Compound & Space group & System & Functional & Remark & ω_max(Γ) [1/cm] & experimental value \\
\hline
HfNiGe2Si2 & C2 & - & PET-OMat-S (machine-learned potential) & without LO-TO splitting & 326 & - \\
sodium chloride NaCl & - & -1% axial strain in the [001] direction & DFT-LDA & doubtful; without LO-TO splitting & 214 & NaCl (Fm-3m): highest zone-centre phonon = 164 cm⁻¹ (film, far-infrared transmission) \\
anti-CdI2-type Ti2O & - & - & DFT (PBE) & without LO-TO splitting & 479 & - \\
Cs2SnI6 & Fm-3m & -1% uniaxial strain along [111] & WC & without LO-TO splitting & 164 & - \\
hafnium zirconium titanium selenide HfZrTi2Se8 & #25 & - & MACE-MPA-0+D3(BJ) (machine-learned potential) & without LO-TO splitting & 257 & - \\
KSbO2S & #99 & - & PET-OMat-S (machine-learned potential) & without LO-TO splitting & 526 & - \\
magnesium scandium aluminum oxide MgScAlO4 & #160 & pressure: 2 GPa & PET-OMAD-S (machine-learned potential) & without LO-TO splitting & 717 & MgScAlO4 (alloy, R-3m) at ambient pressure: highest zone-centre phonon = 840 cm⁻¹ (polarised Raman scattering) \\
Ge3Si & R3m & - & PET-OMat-S (machine-learned potential) & without LO-TO splitting & 382 & - \\
Ga2AlAsSb2 & #156 & biaxially strained by +1.5% in the (0001) plane & DFT (PBEsol) & without LO-TO splitting & 344 & - \\
Pb2HfGeSi2N8 & #8 & - & MACE-MPA-0 (machine-learned potential) & without LO-TO splitting & 743 & - \\
PtAs2 & Pa-3 & - & DFT (PBEsol) & without LO-TO splitting & 280 & - \\
VTa2Si6 & Fmmm & - & SevenNet-l3i5 (machine-learned potential) & without LO-TO splitting & 429 & - \\
NaFeAs & P4/nmm & +1% uniaxial strain along [001] & PET-OMat-S (machine-learned potential) & without LO-TO splitting & 275 & unstrained NaFeAs (P4/nmm): highest zone-centre phonon = 281 cm⁻¹ (single crystal, polarised Raman scattering) \\
CuAlTi2O6 & R3 & -2% uniaxial strain along [1-100] & MACE-MPA-0+D3(BJ) (machine-learned potential) & without LO-TO splitting & 704 & - \\
NiAs-type NiTe & - & biaxially strained by +1% in the (0001) plane & MACE-MPA-0 (machine-learned potential) & without LO-TO splitting & 199 & - \\
rock-salt YBi & #225 & - & MACE-MPA-0 (machine-learned potential) & without LO-TO splitting & 127 & - \\